Calculated properties

antifluorite Mg₂Ge, S_Ge, 25% S by HSE → calculated width of the largest electronic gap close to E_F 0.206 eV, calculated energy gap between occupied and unoccupied states 0.000 eV; vs observed: undoped Mg2Ge (Fm-3m): band gap 0.74 eV (extrapolated to 0 K)
SrSnO₃ (No. 74), S_O (3-fold site), 4.17% S by r²SCAN → calculated width of the largest electronic gap close to E_F 2.138 eV, calculated energy gap between occupied and unoccupied states 2.138 eV; vs observed: undoped SrSnO3 (Pnma): band gap 4.0 eV (approximate value)
8H-ZnS (P63mc), F substituting for S (site 3 of 4), 4.17% F by GGA-PBEsol → calculated width of the largest electronic gap close to E_F 1.312 eV, calculated energy gap between occupied and unoccupied states 0.000 eV; vs observed: undoped ZnS (8H, P63mc): band gap 3.83 eV
KIO₃ (No. 146), N_O (site 2 of 4), 1 in 24 by GGA-PBEsol → calculated width of the largest electronic gap close to E_F 1.974 eV, calculated energy gap between occupied and unoccupied states 0.330 eV; vs observed: undoped KIO3 (P1): optical gap 4.02 eV (single crystal, 298 K, optical absorption edge)
B-Ta₂O₅, Ga_Ta, 8.33% Ga by HSE → calculated width of the largest electronic gap close to E_F 2.049 eV, calculated energy gap between occupied and unoccupied states 2.049 eV, total magnetic moment per cell 2 μ_B, maximum local spin moment 0.816 μ_B; vs observed: undoped Ta2O5 (phase not stated): band gap 3.9 eV
wurtzite-derived Zn₃MoN₄, As_N (site 2 of 3), 1 in 16 by HISS → calculated width of the largest electronic gap close to E_F 2.575 eV, calculated energy gap between occupied and unoccupied states 2.575 eV
Mg₂ScSbO₆ (No. 146), Sb_Mg⁰ (site 2 of 2), 40-atom cell by r²SCAN → calculated width of the largest electronic gap close to E_F 2.618 eV, calculated energy gap between occupied and unoccupied states 0.000 eV
Ag₂ZnSiO₄ (No. 7), Pb_Si, 1 in 4 by GW (G0W0@PBEsol) (remark: doubtful) → calculated width of the largest electronic gap close to E_F 0.873 eV
CsFeMo₂O₈ (No. 147), V_O⁰ (4-fold site), 36-atom cell by HSE (remark: not the ground state; doubtful) → calculated width of the largest electronic gap close to E_F 2.484 eV, calculated energy gap between occupied and unoccupied states 0.000 eV, total magnetic moment per cell 13 μ_B, maximum local spin moment 4.146 μ_B
Cs₂LiSb (No. 63), Ge_Sb, 1 in 8 by HSE → calculated width of the largest electronic gap close to E_F 0.840 eV, calculated energy gap between occupied and unoccupied states 0.840 eV, total magnetic moment per cell 1 μ_B, maximum local spin moment 0.291 μ_B
Mg₂Cd₂S₃Se (No. 160), Au_Cd (next to 1 S and 3 Se), 1 in 8 by HSE (remark: doubtful: a missing or small moment may come from starting with too little spin, or none) → calculated width of the largest electronic gap close to E_F 1.721 eV, calculated energy gap between occupied and unoccupied states 0.000 eV, total magnetic moment per cell 0.000 μ_B, maximum local spin moment 0.000 μ_B
NiAs-type BaO, Lu_Ba, 1 in 18 by vdW-DF2 → calculated width of the largest electronic gap close to E_F 2.487 eV, calculated energy gap between occupied and unoccupied states 0.000 eV; vs observed: undoped BaO (Fm-3m): band gap 4.2 eV (single crystal)
Ca6ZrSe8 (Fm-3m) by HSE → calculated width of the largest electronic gap close to E_F 2.567 eV, calculated energy gap between occupied and unoccupied states 2.567 eV
Al4TiO8 (C2/m), Pb substituting for Al (4-fold site), 1 in 12 by HISS → calculated width of the largest electronic gap close to E_F 2.453 eV, calculated energy gap between occupied and unoccupied states 1.716 eV, total magnetic moment per cell 1 μ_B, maximum local spin moment 0.176 μ_B
KAcCl₄ (No. 123), Li_K, 1 in 4 by HSE → calculated width of the largest electronic gap close to E_F 5.792 eV, calculated energy gap between occupied and unoccupied states 5.792 eV
scheelite-type ZrGeO₄, Li_Zr, 1 in 8 by HSEsol → calculated width of the largest electronic gap close to E_F 4.554 eV, calculated energy gap between occupied and unoccupied states 0.102 eV, total magnetic moment per cell 3 μ_B, maximum local spin moment 0.439 μ_B